Simulation summary

Calculations on Ga2MoSbO8 (Cmmm) with TASK (remark: not the ground state) yield a largest spin moment on one atom of 0.969 μB.

Experiment gives unstrained TiNiO3 (trigonal, R-3) an ordered moment of 2.2 μB (for Ni, 4.2 K). Calculations on ilmenite TiNiO3 (R-3) (-2% axial strain in the [0001] direction) with HSE yield a largest spin moment on one atom of 1.716 μB, an energy relative to the unstrained cell of 3.138 meV/atom and a uniaxial stress, positive in tension of -4.776 GPa.

With vdW-DF-cx, we obtain for C10H24N2NiO6 (C2) (P = 1 GPa) a largest spin moment on one atom of 1.569 μB.

With PBEsol+U, we obtain for TaCrSr2O6 (P4/mbm) (remark: not the ground state) a largest spin moment on one atom of 2.729 μB.

With HSE, we obtain for Nb2CoO6 (C2/m) a largest spin moment on one atom of 2.698 μB.

Calculations on CrPt2In (P4/mmm) (+2.4% biaxial strain in the (001) plane) with HSE (remark: doubtful: the run may have ended in a false, metastable or unconverged electronic or spin state) yield a largest spin moment on one atom of 3.797 μB.

With r²SCAN, we obtain for BiCoRbCl6 (P312) ((0001)-layered antiferromagnetic order) a largest spin moment on one atom of 2.602 μB.

With r²SCAN+rVV10, we obtain for C14H24N2NiO15P4 (C2/c) (P = 1.5 GPa) a largest spin moment on one atom of 1.679 μB.

With rVV10, we obtain for C12H24MnN6O2S4 (P2_1/c) (P = 2 GPa) a largest spin moment on one atom of 4.181 μB.

With r²SCAN, we obtain for NbTaFeO6 (Cm) (↑↑ spin arrangement) a largest spin moment on one atom of 3.644 μB.

With GGA-PBEsol, we obtain for Fe4P5O13 (P-1) (remark: not the ground state; doubtful: the cells may be in different spin or electronic states, so their differences needn't come from the stated change) a largest spin moment on one atom of 3.704 μB.

Calculations on AlCuZr (Imma) with DFT-LDA (remark: doubtful: a missing or small moment may come from starting with too little spin, or none) yield a largest spin moment on one atom of 0.000 μB.

With GGA-PBEsol, we obtain for MnK3O4 (I-42m) a largest spin moment on one atom of 1.592 μB.

With HSE, we obtain for Ca3Fe2O5Cl2 (I4/mmm) a largest spin moment on one atom of 4.230 μB.

When Ba2ReNiO6 (six-layer hexagonal, P3m1) is measured, the ordered moment is 1.6 μB (for Ni, along c, neutron powder diffraction). Calculations on Ba2ReNiO6 (Fm-3m) with DFT-LDA yield a largest spin moment on one atom of 1.300 μB.

Calculations on Fe2YbGe2 (I4/mmm) ((001)-layered antiferromagnetic order) with PBEsol+SOC (remark: 4f moments left out) yield a largest spin moment on one atom of 1.739 μB and a largest orbital moment on one atom, in size of 0.056 μB.

Calculations on ZnCoSr2O2S2 (P3m1) with PBE0 yield a largest spin moment on one atom of 2.594 μB.

When Cu2MnGeS4 (Pmn21) is measured, the ordered moment is 4.3 μB (for Mn, neutron diffraction). With HSE, we obtain for Cu2MnGeS4 (I-42m) a largest spin moment on one atom of 4.469 μB.

In the lab, MnCuSr2O3Se (P4/nmm) shows an ordered moment of 3.76 μB (for Mn, neutron powder diffraction). Calculations on MnCuSr2O3Se (P4/nmm) with HSE03 yield a largest spin moment on one atom of 3.709 μB.

Calculations on Ra2LaOsO6 (Fm-3m) (+3% biaxial strain in the (001) plane) with MS1 yield a largest spin moment on one atom of 2.112 μB, a median energy of the optical transitions of 7.071 eV, an energy relative to the unstrained cell of 22.41 meV/atom and a mean in-plane stress, positive in tension of 7.101 GPa.

Calculations on Ni4CaSrF12 (C2/m) (+2% biaxial strain in (001), no Poisson relaxation) with r²SCAN yield a largest spin moment on one atom of 1.761 μB, an energy relative to the unstrained cell of 4.673 meV/atom and a mean in-plane stress, positive in tension of 3.374 GPa.

With B3LYP, we obtain for HoNaRbKF6 (P4/nmm) a largest spin moment on one atom of 3.916 μB.

With TM, we obtain for SnVO4 (Pmn2_1) a largest spin moment on one atom of 1.057 μB.

Calculations on VTlCsF2Br4 (I-4m2) with r²SCAN yield a largest spin moment on one atom of 0.981 μB.